Calculations on Zn2Ag3In3 (#187) with PET-MAD-S 1.6 (machine-learned potential) yield a K0 of 61 GPa.
With GGA-PBEsol, we obtain for TiMo3 (R-3m) a K0 of 236 GPa.
With PET-OMAD-S (machine-learned potential), we obtain for YHf2Nb (Pmm2) a K0 of 86 GPa.
With GGA-PBEsol, we obtain for VNbC2 (#187) a K0 of 249 GPa.
Calculations on CdTi4P4S (#139) with GGA-PBEsol yield a K0 of 85 GPa.
With r2SCAN+rVV10, we obtain for Ge2BiInS5 (#156) a K0 of 39 GPa.
With MACE-MPA-0 (machine-learned potential), we obtain for TaNb3O8 (#12) a K0 of 229 GPa.
When InP (F-43m) is measured, the bulk modulus is 71 GPa (from measured elastic constants). With GGA-PBE, we obtain for zinc-blende indium phosphide a K0 of 59 GPa.
With SevenNet-l3i5 (machine-learned potential), we obtain for Pr3ZnC (#221) a K0 of 73 GPa.
With r²SCAN, we obtain for Ge4Te3Se (#160) a K0 of 32 GPa.
With MACE-MPA-0 (machine-learned potential), we obtain for Zn2AgBiO4 (#26) a K0 of 70 GPa.
With vdW-DF-cx, we obtain for inverse perovskite Sr3PbO a K0 of 47 GPa.